Calculated properties

| Crystal | Space group | measured | Functional | Volume [Å³/atom] |
|---|---|---|---|---|
| rock-salt SnTe | Fm-3m | volume = 31.55 Å³/atom (diffraction) | DFT (LDA) | 30.5 |
| tetragonal ordered Mg₀.₅Cd₀.₅S | P4/mmm, #123 | - | DFT-PBE | 19.5 |
| BC8 C | - | C (Fd-3m): volume = 5.67 Å³/atom (303 K, diffraction) | rSCAN | 5.5 |
| tetragonal Mg₆AgIn intermetallic | P4/mmm, #123 | - | MACE-MPA-0 (machine-learned potential) | 21.5 |
| rhombohedral ordered InP₀.₅As₀.₅ | R3̄m, #166 | - | DFT-PBEsol | 21.3 |
| monoclinic Cl3 In4 N3 | Cm, #8 | - | PET-OMat-S (machine-learned potential) | 22.0 |
| monoclinic Ag1 Au1 O12 Ti4 Y2 | Pm, #6 | - | MACE-MPA-0 (machine-learned potential) | 12.2 |
| monoclinic TiTaVN₃ (titanium tantalum vanadium nitride) | C2, #5 | - | DFT-PBEsol | 9.5 |